Computed values

r²SCAN run on tetragonal Li2UO4 (lithium monouranate) (I4/mmm, #139) (remark: without LO-TO splitting) finished: ω_max(Γ) = 773 cm-1
MACE-MPA-0 (machine-learned potential) run on tetragonal Fe4Ni2GaGe (P-4m2, #115) (remark: without LO-TO splitting) finished: ω_max(Γ) = 255 cm-1
PBEsol run on trigonal SrCd2As2 (P-3m1, #164), +1.6% uniaxial strain along [0001] (remark: without LO-TO splitting) finished: ω_max(Γ) = 169 cm-1
PBEsol run on tetragonal Rb4NaInLi2Te4 (I-42m, #121) (remark: without LO-TO splitting) finished: ω_max(Γ) = 232 cm-1
PBEsol run on monoclinic Ge (germanium) (C2/m, #12) (remark: without LO-TO splitting) finished: ω_max(Γ) = 301 cm-1; vs measured: Ge (diamond, Fd-3m): highest zone-centre phonon 300.6 cm⁻¹ (Raman)
MACE-MPA-0 (machine-learned potential) run on tetragonal Ba5Sb2OS (P4/mmm, #123) (remark: without LO-TO splitting) finished: ω_max(Γ) = 243 cm-1
MACE-MPA-0 (machine-learned potential) run on Mn2PbAl (P4/mmm) (remark: doubtful: it relaxed to a cell whose proportions differ from the given one's by over 8%; without LO-TO splitting) finished: ω_max(Γ) = 265 cm-1
MACE-MPA-0 (machine-learned potential) run on LaCo2SiN (Cmcm) (remark: without LO-TO splitting) finished: ω_max(Γ) = 559 cm-1
r2SCAN+D3(BJ) run on rhombohedral C4Cl3CoO4Ge (R3, #146) (remark: without LO-TO splitting) finished: ω_max(Γ) = 2170 cm-1
PET-MAD-S 1.6+D3(BJ) (machine-learned potential) run on BeZn3S2Se2 (R3m) (remark: without LO-TO splitting) finished: ω_max(Γ) = 606 cm-1
PET-OMat-S+D3(BJ) (machine-learned potential) run on triclinic C7H6N4S (P-1, #2), at 1.5 GPa (remark: without LO-TO splitting) finished: ω_max(Γ) = 3087 cm-1
MACE-MPA-0 (machine-learned potential) run on rhombohedral CsErSe2 (R-3m, #166) (remark: without LO-TO splitting) finished: ω_max(Γ) = 167 cm-1
HSE06 run on monoclinic InGaAlSb3 (Cm, #8) (remark: without LO-TO splitting) finished: ω_max(Γ) = 313 cm-1
MACE-MPA-0+D3(BJ) (machine-learned potential) run on rhombohedral SrCa2Tl4O9 (R32, #155) (remark: without LO-TO splitting) finished: ω_max(Γ) = 530 cm-1
LDA run on tetragonal AuCd4 (I4/m, #87) (remark: without LO-TO splitting) finished: ω_max(Γ) = 149 cm-1
rVV10 run on triclinic C10H8Br2Cl2N2Pt (P-1, #2) (remark: without LO-TO splitting) finished: ω_max(Γ) = 3136 cm-1
rVV10 run on C6H6Cl2N2O (P-1) (remark: without LO-TO splitting) finished: ω_max(Γ) = 3447 cm-1
PET-MAD-S 1.6 (machine-learned potential) run on rhombohedral Hf2Pb2C (R-3m, #166) (remark: without LO-TO splitting) finished: ω_max(Γ) = 556 cm-1
SevenNet-0 (machine-learned potential) run on tetragonal Pt2Cu3 (I4/mmm, #139) (remark: without LO-TO splitting) finished: ω_max(Γ) = 248 cm-1
PBEsol run on orthorhombic AgPt2CoAl4 (Cmmm, #65) (remark: without LO-TO splitting) finished: ω_max(Γ) = 333 cm-1
AM05 run on rhombohedral LiBrF6 (R-3m, #166) (remark: without LO-TO splitting) finished: ω_max(Γ) = 570 cm-1
vdW-DF-C09 run on orthorhombic C2H3P (Cmc21, #36), at 3 GPa (remark: without LO-TO splitting) finished: ω_max(Γ) = 2879 cm-1
PBEsol run on monoclinic Ti4B2SnPb (P2/m, #10) (remark: without LO-TO splitting) finished: ω_max(Γ) = 650 cm-1
MACE-MPA-0 (machine-learned potential) run on rhombohedral LuBiC3N6 (R3, #146) (remark: without LO-TO splitting) finished: ω_max(Γ) = 2074 cm-1
MACE-MPA-0 (machine-learned potential) run on tetragonal ZrAgGe (P4/nmm, #129) (remark: without LO-TO splitting) finished: ω_max(Γ) = 207 cm-1
PET-OMat-S (machine-learned potential) run on cubic Cu2FeAl (Fm-3m, #225) (remark: not the ground state; without LO-TO splitting) finished: ω_max(Γ) = 285 cm-1
r²SCAN run on monoclinic RbInAs (C2/m, #12) (remark: without LO-TO splitting) finished: ω_max(Γ) = 186 cm-1
r²SCAN run on cubic ScNi2 (Fd-3m, #227), at 10 GPa (remark: without LO-TO splitting) finished: ω_max(Γ) = 371 cm-1
PET-OMat-S (machine-learned potential) run on cubic CaPb3 (Pm-3m, #221), -1% biaxial strain in the (001) plane (remark: without LO-TO splitting) finished: ω_max(Γ) = 144 cm-1
PBEsol run on monoclinic BaSr2CdTe4 (P2/m, #10) (remark: without LO-TO splitting) finished: ω_max(Γ) = 151 cm-1
PBEsol run on cubic LaFeO3 (lanthanum iron oxide) (Pm-3m, #221) (remark: without LO-TO splitting) finished: ω_max(Γ) = 652 cm-1; vs measured: LaFeO3 (Pnma): highest zone-centre phonon 642 cm⁻¹ (at 80 K, by Raman scattering, on a powder)
WC run on cubic TaPt (Pm-3m, #221) (remark: without LO-TO splitting) finished: ω_max(Γ) = 34 cm-1